- galaxite (manganese aluminum oxide): r2SCANh Mn spin magnetic moment ms 3.99 μB [experiment: ordered moment = 3.7 μB (spinel, for Mn, neutron diffraction)]
- Mn3Al2Si3O12 (Ia-3d): r2SCANh Mn spin magnetic moment ms 4.35 μB
- MnB4 (P21/c): rev-vdW-DF2 Mn spin magnetic moment ms 0.00 μB
- tetragonal dimanganese antimonide: GGA-PBE Mn spin magnetic moment ms 3.35 μB [experiment: ordered moment = 3.9 μB (Cu2Sb type, for Mn, Mn2 site, antiparallel to Mn1)]
- Heusler Ru2MnSi (Fm-3m): LAK Mn spin magnetic moment ms 3.50 μB
- BiMn2O5 (Pbam): revPBE+D3 (remark: D3 may have made this false) Mn spin magnetic moment ms 3.01 μB
- Mn2Al3Si3O11(OH)3 (P21/m, No. 11): r²SCAN Mn spin magnetic moment ms 4.25 μB
- BaMnO3 (barium manganese trioxide) (P63mc, No. 186): vdW-DF3-opt2 Mn spin magnetic moment ms 2.15 μB [experiment: BaMnO3 (hexagonal, P63/mmc): ordered moment = 3 μB (for Mn, 1.8 K)]
- Heusler Ru2MnGa (Fm-3m): PBE0 Mn spin magnetic moment ms 3.60 μB
- hexagonal MnPtGa: r²SCAN Mn spin magnetic moment ms 4.04 μB
- YMnO3 (P63cm), on the r2SCAN+U structure: r2SCAN with its own U and V Mn spin magnetic moment ms 3.40 μB [experiment: ordered moment = 3 μB (hexagonal ferroelectric, for Mn, neutron diffraction)]
- Pd2MnSn (Fm-3m, No. 225): PBE0 Mn spin magnetic moment ms 4.43 μB [experiment: ordered moment = 4.23 μB (for Mn, magnetic and neutron diffraction study)]
- MnSn2 (manganese distannide) (I4/mcm, No. 140): MS2 Mn spin magnetic moment ms 2.84 μB [experiment: ordered moment = 2.33 μB (for Mn)]
- orthorhombic bixbyite dimanganese trioxide: rev-vdW-DF2 Mn spin magnetic moment ms 3.17 μB [experiment: ordered moment = 3.5 μB (for Mn, 2 K, neutron powder diffraction)]
- FeSi-type manganese silicide: OFR2 Mn spin magnetic moment ms 1.02 μB [experiment: ordered moment = 0.4 μB (cubic B20, for Mn, helimagnetic ordered state)]
- alpha-manganese monosulfide (Fm-3m, No. 225): r²SCAN Mn spin magnetic moment ms 4.30 μB [experiment: ordered moment = 5 μB (α, for Mn, 4.2 K)]
- MnSiO3 (P21/c): DFT-LDA Mn spin magnetic moment ms 3.91 μB
- TbMnO3 (terbium manganite) (Pnma, No. 62): HSEsol (remark: 4f moments left out) Mn spin magnetic moment ms 3.24 μB [experiment: ordered moment = 3.9 μB (single crystal, for Mn, 15 K, neutron diffraction)]
- spinel MnFe2O4 (Fd-3m): LAK Mn spin magnetic moment ms 3.85 μB, Fe spin magnetic moment ms 3.95 μB [experiment: ordered moment = 4.6 μB (spinel, for Mn, 4.2 K, tetrahedral A-site average, about 81% Mn, rest Fe, neutron diffraction), ordered moment = 3.78 μB (spinel, for Fe, 300 K, octahedral B site, neutron diffraction)]
- α-manganese monoarsenide (P63/mmc, No. 194): BLYP Mn spin magnetic moment ms 3.17 μB, As spin magnetic moment ms 0.12 μB [experiment: ordered moment = 3.5 μB (NiAs type, powder, for Mn, 130 K, magnetic form factor extrapolated to zero scattering vector, neutron diffraction), ordered moment = 0.23 μB (NiAs type, for As, induced, antiparallel to Mn moment, neutron diffraction)]
- K2Mn(SO4)2·2H2O (P-1, No. 2): HSEsol Mn spin magnetic moment ms 4.25 μB
- Heusler Mn2VAl: HSE06+D3 Mn spin magnetic moment ms 3.78 μB, V spin magnetic moment ms 2.40 μB [experiment: ordered moment = 1.5 μB (for Mn, give or take 0.3, by neutron diffraction), ordered moment = 0.9 μB (for V, by neutron diffraction)]
- L12-ordered Mn3Ir: HSE Mn spin magnetic moment ms 4.26 μB [experiment: ordered moment = 2.6 μB (L12 (AuCu3 type), for Mn)]
- spinel manganese thiochromite (Fd-3m, No. 227): AM05 Mn spin magnetic moment ms 3.70 μB, Cr spin magnetic moment ms 2.45 μB [experiment: ordered moment = 4.7 μB (powder, for Mn, 4.2 K, neutron diffraction), ordered moment = 3 μB (powder, for Cr, 4.2 K, neutron diffraction)]
- MnPSe3 (manganese selenophosphate) (R-3, No. 148): HSE06+D3 (remark: D3 may have made this false) Mn spin magnetic moment ms 4.46 μB [experiment: ordered moment = 3.6 μB (for Mn, 1.5 K, neutron powder diffraction)]
- hexagonal Mn5Si3 (P63/mcm): HSEsol Mn spin magnetic moment ms 3.54 μB [experiment: ordered moment = 2.3 μB (for Mn, the largest of the sites' moments)]
- rhodochrosite (manganese(II) carbonate) (R-3c, No. 167): GGA-PBEsol Mn spin magnetic moment ms 4.11 μB [experiment: ordered moment = 5 μB (calcite, for Mn)]
- Cu2MnAl Heusler alloy (Fm-3m): MS2 Mn spin magnetic moment ms 3.54 μB [experiment: ordered moment = 4 μB (Heusler, for Mn)]
- Mn2ZnAs2 (P-3m1): LAK Mn spin magnetic moment ms 4.22 μB
- BiMnO3 (C2/c): r²SCAN Mn spin magnetic moment ms 3.81 μB [experiment: BiMnO3 (monoclinic perovskite, C2): ordered moment = 3.2 μB (for Mn, 20 K, neutron powder diffraction)]
- Mn3O4 (I41/amd): PBE+U Mn spin magnetic moment ms 4.07 μB [experiment: ordered moment = 4.34 μB (hausmannite, for Mn, 4.7 K, tetrahedral A site)]
- Mn3Ta2O8 (I41/a), on the r2SCAN+U structure: PBEsol with its own U and V Mn spin magnetic moment ms 4.30 μB